Computed values

beta-FeB, ε_biax = +2.4% in the (001) plane by LDA → density of states within about 0.2 eV of the Fermi energy 0.845 states/eV per atom, spin polarisation near the Fermi level -76.54 %, maximum spin magnetic moment on a single atom 1.168 μ_B; vs measured: unstrained FeB (Pnma): ordered moment = 1.1 μB (for Fe, 4 K, magnetisation)
Ba3NAs in Pm-3m, -0.5% [111] uniaxial strain by PBE0 → calculated energy gap 0.85 eV
ZrSiO4 in P-421m by MACE-MPA-0 (machine-learned potential) → bulk elastic modulus 203 GPa; vs measured: ZrSiO4 (zircon, I41/amd): bulk modulus = 227 GPa
Ba3CdF8 in Pm-3m by PBE (remark: doubtful) → hole effective mass m_h* harmonically averaged over directions 3.334 m0
Sc3Ga2AlN6 in Cm by SevenNet-l3i5+D3(BJ) (machine-learned potential) → mean atomic volume 12.4 Å3/atom
CaMg2N2 in P-3m1 by r2SCAN → elastic constant C13 56.58 GPa, elastic constant C33 193.3 GPa, elastic constant C44 97.83 GPa, ν_VRH 0.201, longitudinal sound velocity v_l (polycrystalline) 8.685 km s⁻¹, transverse elastic wave velocity in the polycrystal 5.312 km s⁻¹
YAlSe3 in R-3c by PET-MAD-S 1.6 (machine-learned potential) → mean atomic volume 22.9 Å3/atom
HfZrSnGeO8 in Pm, -0.5% [001] uniaxial strain by HSE06@PBE → calculated min. direct gap 3.868 eV